Calculated properties

formula	symmetry	case	expt.	theory	remark	result
MoPt	Pmma	Au substituting for Pt, 25% Au	-	DFT (PBEsol)	doubtful: the average over energy may be far from the value at the Fermi level itself, and can even change the other way	electronic DOS in a window of about ±0.4 eV centered on the Fermi energy 0.706 states/eV per atom
TaAl12	Im-3	-	-	PET-OMat-S (machine-learned potential)	-	cell volume per atom 17 Å³/atom
MoN	P63/mmc	Ti substituting for Mo (site 1 of 2), 1 in 16	-	DFT (PBEsol)	-	cell length a 2.828 Å; c 11.27 Å; mean dopant–neighbour distance over the 6 closest atoms 2.116 Å; relative change in volume per atom -0.442 %
Zn2InAlGa2O8	Cm	-	-	DFT (PBE)	-	mixing enthalpy with respect to Cm Zn2InAl3O8 and Cm Zn2InGa3O8 -9.013 meV atom⁻¹
Al4Ga2Te3Se3	-	2D sheet	-	DFT (PBE)	doubtful	E_vac − E_VBM 5.3 eV
chalcopyrite MgSnP2(1 1 0) slab	-	4.2 Å thin film	-	DFT (PBEsol)	-	E_vac − E_VBM 5.5 eV
CsFe2As2	I4/mmm	-	-	r2SCAN meta-GGA	-	net spin moment 0.5 μB per atom
ScIn3Te4	-	(100) film, about 8 Å thick, with Se for the outermost Te	-	rSCAN	-	E_vac − E_VBM 5.7 eV
HfZrTiN3(0 1 0) slab	Imm2	6.7 Å thin film	-	DFT (PBE)	-	electronic DOS in a window of about ±0.2 eV centered on the Fermi energy 0.387 states/eV per atom
β-Si3N4	-	-	Si3N4 (cubic spinel, Fd-3m): band gap 4.8 eV (powder, soft X-ray absorption and emission spectroscopy)	PBE+D3(BJ)	-	computed minimum direct band gap 4.451 eV
MoAs2(1 0 0) slab	I4/mmm	6.7 Å thin film	-	MACE-MPA-0 (machine-learned potential)	-	specific surface energy 0.7 J m-2
Ti2FeCo	P4/mmm	-	-	r2SCAN meta-GGA	doubtful	electronic DOS in a window of about ±0.4 eV centered on the Fermi energy 0.517 states/eV per atom; DOS spin polarization near EF 41.11 %; maximum spin magnetic moment on a single atom 1.457 Bohr magnetons
SnGeSi4N8	Pm	neutral V_N center (site 1 of 8), 28-atom supercell, referenced to the pure elements	-	DFT (PBE)	doubtful: it includes the strain energy of another functional's geometry	ΔEf 2.0 eV
ferroelectric NaNO2(1 1 0) slab	-	14.8 Å thin film	bulk NaNO2 (Imm2): optical gap 3.14 eV (single crystal, 298 K, approximate, optical absorption edge)	revTPSS	-	computed bandgap energy 2.7 eV
YInSSe2	R3m	2D sheet, 1-layer slab	-	PBE+D3(BJ)	-	computed bandgap energy 1.6 eV
RuCuAl4(11-20) slab	R-3m	6.1 Å thin film	-	DFT (PBE)	doubtful: it includes the strain energy of another functional's geometry	specific surface energy 1.4 J m-2
SnPb5Cd2Se2Te6	Fmmm	-	-	MACE-MPA-0 (machine-learned potential)	-	formation energy -0.4 eV/atom
AlInO3(11-20) slab	R3c	5.2 Å thin film	-	DFT (PBEsol)	-	specific surface energy 1.3 J m-2
CdGeCl6	-	sheet	-	DFT (PBE)	-	conduction-band effective mass 2.75 m₀
Fe2P	P4/nmm	Mn substituting for Fe (13-fold site), 6.25% Mn	-	AM05	-	electronic DOS in a window of about ±0.4 eV centered on the Fermi energy 1.011 states/eV per atom; DOS spin polarization near EF -53.11 %; total spin magnetic moment of the cell 23.09 Bohr magnetons; maximum spin magnetic moment on a single atom 2.395 Bohr magnetons
MgZnSSe(11-20) slab	P3m1	4.0 Å thin film	-	HSE06@PBE	-	computed bandgap energy 4.0 eV
NiFePdCo	P31m	-	-	DFT (PBEsol)	-	electronic DOS in a window of about ±0.4 eV centered on the Fermi energy 1.036 states/eV per atom; DOS spin polarization near EF -65.14 %; maximum spin magnetic moment on a single atom 2.886 Bohr magnetons
ZrTiSe4	P2/m	sheet, 2 layers	-	DFT-LDA	-	E_vac − EF 5.6 eV
anti-NiAs-type NbN(10-10) slab	-	10.1 Å thin film	NbN (phase not stated): work function 3.92 eV	DFT (PBEsol)	-	E_vac − EF 4.1 eV